Computed values

Compound, Space group, System, Functional, Remark, Result, experiment
wurtzite ZnSe, P63mc, -1.5% biaxial strain in the (10-10) plane, PET-OMAD-S (machine-learned potential), -, volume 22 Å³ per atom, unstrained ZnSe (P63mc): volume = 22.39 Å³/atom (diffraction)
Cu3SbTe4, I-42m, -, MACE-MPA-0 (machine-learned potential), -, lowest q = 0 optical phonon frequency ν_opt (minus sign if imaginary) 49.05 cm-1, -
CaRhAg, "Imma, No. 74", -, r2SCAN meta-GGA, -, volume 19 Å³ per atom, -
Cr3Si-type Ta3Pt, -, -, r2SCAN-L, -, calculated bandgap energy 0.0 eV, "band gap = 0 eV (A15, a metal, no gap)"
CdAl2SeTe3, "P1, No. 1", -, evGW0@r2SCAN, -, calculated bandgap energy 3.0 eV, -
PtSSe, "P-3m1, No. 164", -, optB88-vdW, doubtful: it includes the strain energy of another functional's geometry, formation energy from the elements -0.4 eV/atom, -
AlPt, P4/mmm, -, AM05, without LO-TO splitting, highest optical phonon frequency at Γ 234 cm-1, -
AlB3N4, "P-4m2, No. 115", "+3.6% biaxial strain in the (001) plane, other dimensions held", CHGNet 0.3.0 (machine-learned potential), -, total energy per atom referenced to zero strain 31.13 meV per atom; average in-plane stress (σxx + σyy)/2 (tensile > 0) 19.50 GPa, -
InAl4BP6, P3m1, -, GFN1-xTB (tight binding), -, Hill shear modulus 31.24 GPa; Young's modulus (Voigt–Reuss–Hill average) 82.57 GPa; c11 114.2 GPa; c12 61.65 GPa; c13 47.19 GPa; c33 156.1 GPa, -
BaAg2PtAu, I4mm, -, MACE-MPA-0 (machine-learned potential), -, c44 20.22 GPa; Poisson's ratio from the Hill-averaged bulk and shear moduli 0.358; polycrystalline P-wave velocity 2.859 km s⁻¹; shear sound speed (polycrystalline) 1.343 km s⁻¹; ΘD (elastic) 155.5 K, -
VGeAs, "I4mm, No. 107", on the lattice of NbGeAs, r2SCAN meta-GGA, without LO-TO splitting, highest optical phonon frequency at Γ 206 cm-1, -
bismuth sulfide bromide, "P21/m, No. 11", -1.6% biaxial strain in the (100) plane, MACE-MPA-0+D3(BJ) (machine-learned potential), -, lowest q = 0 optical phonon frequency ν_opt (minus sign if imaginary) 39.46 cm-1, -